[PET-OMAD-S (machine-learned potential)] Mg2CdO3 (C2/m), biaxially strained by +0.75% in the (100) plane: volume = 10.8 Å³ per atom
[RPBE] Hf2Pd (I4/mmm): volume = 20.0 Å³ per atom; vs lab value: volume 19.48 Å³/atom (diffraction)
[SevenNet-l3i5 (machine-learned potential)] CsRbO (F-43m), -1.5% biaxial strain in the (001) plane: volume = 28.7 Å³ per atom
[PET-OMAD-S (machine-learned potential)] Ba2CaMoO6 (I4/m): volume = 14.5 Å³ per atom; vs lab value: Ba2CaMoO6 (Fm-3m): volume 14.71 Å³/atom (diffraction)
[GFN1-xTB (tight binding)] ordered In0.5Ga0.5N (P3m1), biaxially strained by -1.5% in the (0001) plane: volume = 14.7 Å³ per atom
[PBEsol] ZrVSi4 (P2): volume = 14.4 Å³ per atom
[PBEsol] AgTlSe2 (P3m1): volume = 28.5 Å³ per atom; vs lab value: AgTlSe2 (P-31m): volume 28.01 Å³/atom (diffraction)
[PBE] ordered Ge0.5Si2.5N4 (Pm), biaxially strained by -3.6% in the (001) plane: volume = 10.4 Å³ per atom